First-principles data

Compound; Space group; System; measured; Theory; Result
Ta2Se; P4/nmm; zinc at the tantalum position (ZnTa) (14-fold site), 1-in-16 replacement; -; r2SCAN+D3(BJ); "a-axis lattice constant 3.347 angstrom; length of lattice vector c 9.968 angstrom; mean distance between the dopant and its 14 nearest neighbours 3.015 angstrom; relative change in volume per atom -0.397 %"
SnSrO3; P21/m; -; -; HSE; "a-axis lattice constant 6.260 angstrom; b 4.088 angstrom; length of lattice vector c 6.952 angstrom"
PbGe2Br6; -; ultrathin sheet; -; GGA-PBEsol; "a-axis lattice constant 4.081 angstrom; b 21.41 angstrom; z_max − z_min of the atomic positions 3.415 angstrom"
Rb2In2As2O; C2/m; S substituting for O, 1 in 4; -; r²SCAN; "a-axis lattice constant 13.40 angstrom; b 4.311 angstrom; length of lattice vector c 8.161 angstrom; mean distance between the dopant and its 2 nearest neighbours 2.480 angstrom; relative change in volume per atom 3.670 %"
Sn3Ge2Si7; Pm; carbon at the germanium position (CGe) (next to 2 Si and 2 Sn), 1-in-4 replacement; -; r²SCAN; "a-axis lattice constant 6.977 angstrom; b 4.009 angstrom; length of lattice vector c 9.732 angstrom; mean distance between the dopant and its 4 nearest neighbours 2.140 angstrom; relative change in volume per atom -4.613 %"
InSb5Se4Te5; Cm; -; -; r2SCAN+D3(BJ); "a-axis lattice constant 21.55 angstrom; b 4.151 angstrom; length of lattice vector c 11.21 angstrom; density ρ 6.121 g cm⁻³; mean NN distance 2.873 angstrom; lattice parameter β (conventional cell) 114.9 °"
ZrLa2SrO6; R3; -; -; HSE; "a-axis lattice constant 6.010 angstrom; length of lattice vector c 15.32 angstrom"
Ga2CoFe4; R-3m; -; -; r²SCAN; "a-axis lattice constant 4.098 angstrom; length of lattice vector c 17.49 angstrom"
orthorhombic SiAs2; Pbam; aluminum at the silicon position (AlSi) (site 1 of 2), 1-in-16 replacement; -; r2SCAN+D3(BJ); "a-axis lattice constant 9.968 angstrom; b 14.93 angstrom; length of lattice vector c 3.673 angstrom; mean distance between the dopant and its 4 nearest neighbours 2.444 angstrom; relative change in volume per atom -1.193 %"
SnGa5Ba5; P-6m2; -; a = 5.995, c = 10.86 Å (diffraction); r²SCAN; "a-axis lattice constant 5.997 angstrom; length of lattice vector c 11.00 angstrom"
wolframite NbInO4; -; silver at the indium position (AgIn), 12.5% Ag-doped; -; HSE; "a-axis lattice constant 4.827 angstrom; b 5.758 angstrom; length of lattice vector c 5.181 angstrom; relative change in volume per atom -0.094 %"
BeMgSe2; Cm; chlorine at the selenium position (ClSe) (next to 1 Be), 1-in-24 replacement; -; HSE; "a-axis lattice constant 12.90 angstrom; b 3.848 angstrom; length of lattice vector c 6.957 angstrom; average distance from the dopant site to its nearest neighbor 2.453 angstrom; relative change in volume per atom 0.069 %"
Ir3Pt; P4/mmm; -; -; r²SCAN; "a-axis lattice constant 2.729 angstrom; length of lattice vector c 7.771 angstrom"
Hg4SSe3; Pmm2; P substituting for Se (site 1 of 2), 1 in 12; -; r²SCAN; "a-axis lattice constant 4.294 angstrom; b 8.599 angstrom; length of lattice vector c 6.129 angstrom; mean distance between the dopant and its 4 nearest neighbours 2.454 angstrom; relative change in volume per atom -1.230 %"
Al5GaAs3Sb3; Pm; titanium at the aluminum position (TiAl) (site 2 of 5), 1-in-20 replacement; -; r²SCAN; "a-axis lattice constant 7.249 angstrom; b 4.202 angstrom; length of lattice vector c 10.26 angstrom; mean distance between the dopant and its 4 nearest neighbours 2.598 angstrom; relative change in volume per atom 0.425 %"
Ga3PAs2; -; (010)-oriented film, ~10 Å thick ({10-10} of the parent hexagonal lattice); -; GGA-PBEsol; "a-axis lattice constant 3.939 angstrom; b 6.483 angstrom; mean NN distance 2.376 angstrom; z_max − z_min of the atomic positions 8.457 angstrom"